Simulation summary

When the copper chromium oxide CuCrO2 (space group R-3m, #166) is calculated with DFT-PBEsol (remark: not the ground state), the largest spin moment on one atom is 2.436 μB. Measurements on CuCrO2 (R-3m) find an ordered moment of 2.8 μB (single crystal, for Cr, 5 K, neutron diffraction). When SnNb2S6 (space group P-3m1) (on the lattice of SnPt2S6) is calculated with rev-vdW-DF2, the lowest optical phonon at the zone centre (negative if imaginary) is 48.36 cm⁻¹. We ran PW91 on Co3NiSi8 (space group Cmmm) (at 8 GPa) and found that its density of states within about 0.4 eV of the Fermi level is 0.264 states/eV per atom. We ran DFT-PBEsol on M'-YTaO4 (space group P2/c, #13) (biaxial ε∥ = -1%, (100) plane) and found that its electron effective mass is 1.66 m_e.